LiInS2 (Pna21): theory against experiment

### Band gap
| source | value | notes |
|---|---|---|
| PBE0 | 4.03 eV | calculated |
| HISS, on the r2SCAN structure | 3.81 eV | calculated |
| HSEsol | 3.32 eV | calculated |
| GW (G0W0 from r2SCAN) | 3.77 eV | calculated |
| DD-r2SCANH with spin-orbit coupling | 4.05 eV | calculated |
| r2SCAN+D3(BJ)-ATM | 2.80 eV | calculated |
| DFT (LDA) | 2.11 eV | calculated |
| DFT-PBEsol | 2.22 eV | calculated |
| DD-RSH-CAM with spin-orbit coupling | 4.09 eV | calculated |
| HLE17, on the r2SCAN structure | 2.92 eV | calculated |
| DFT-r2SCAN | 2.76 eV | calculated |
| HISS | 3.83 eV | calculated |
| DFT-PBE | 2.20 eV | calculated |
| DFT-HSE06 | 3.34 eV | calculated |
| lab | 3.6 eV | - |
| lab | 3.72 eV | orthorhombic wurtzite-type (beta-NaFeO2 type), single crystal, 80 K, optical absorption edge |

### Density
| source | value | notes |
|---|---|---|
| r2SCAN+rVV10 | 3.42 g/cm³ | calculated |
| HSE06+D3 | 3.57 g/cm³ | calculated |
| DFT-PBEsol | 3.434 g/cm³ | calculated |
| DFT-PBE | 3.29 g/cm³ | calculated |
| PBE0 | 3.38 g/cm³ | calculated |
| DFT-HSE06 | 3.372 g/cm³ | calculated |
| DFT-r2SCAN | 3.37 g/cm³ | calculated |
| lab | 3.44 g/cm³ | single crystal, annealed, rose-coloured |
| lab | 3.52 g/cm³ | single crystal, as-grown, yellowish |

### Volume
| source | value | notes |
|---|---|---|
| LAK | 23.39 Å³/atom | calculated |
| revPBE | 24.28 Å³/atom | calculated |
| r2SCAN+rVV10 | 22.53 Å³/atom | calculated |
| AM05 | 22.9 Å³/atom | calculated |
| PBE0 | 22.84 Å³/atom | calculated |
| DFT-PBE | 23.43 Å³/atom | calculated |
| r2SCAN+D4 | 22.59 Å³/atom | calculated |
| BLYP | 24.57 Å³/atom | calculated |
| DFT-r2SCAN | 22.9 Å³/atom | calculated |
| vdW-DF3-opt2 | 22.63 Å³/atom | calculated |
| SevenNet-l3i5 (machine-learned potential) | 23.55 Å³/atom | calculated |
| DFT (LDA) | 21.57 Å³/atom | calculated |
| DFT-HSE06 | 22.88 Å³/atom | calculated |
| DFT-PBEsol | 22.47 Å³/atom | calculated |
| lab | 22.43 Å³/atom | diffraction |